DFT results

| Formula | Space group | Case | Theory | Result | experiment |
|---|---|---|---|---|---|
| hexagonal titanium(IV) oxide | P6_422, #181 | (0001) plane strained biaxially by -3%, remaining dimensions unchanged | GFN1-xTB (tight binding) | electron band mass 2.14 m_e | unstrained TiO2 (anatase, I41/amd): electron mass 1 m_e (single crystal) |
| tetragonal Ta3Mo | P4/mmm, #123 | -1.5% biaxial strain parallel to (001) | DFT (PBE) | D(E) averaged from about 0.2 eV below to about 0.2 eV above EF 1.066 states/eV per atom | - |
| tetragonal anhydrous magnesium chloride | P4_2/mnm, #136 | - | DFT (PBEsol) | directional harmonic mean hole mass ⟨1/mh*⟩⁻¹ 1.450 m_e | - |
| orthorhombic gallium(III) antimonide | Immm, #71 | - | DFT (PBE) | D(E) averaged from about 0.2 eV below to about 0.2 eV above EF 0.419 states/eV per atom; mean Fermi speed 11.58 10⁵ m/s; GH 28.65 GPa; VRH Young's modulus 72.66 GPa | GaSb (F-43m): shear modulus 34.2 GPa (isotropic average of measured elastic constants); GaSb (cubic, F-43m): Young's modulus 76 GPa (298 K) |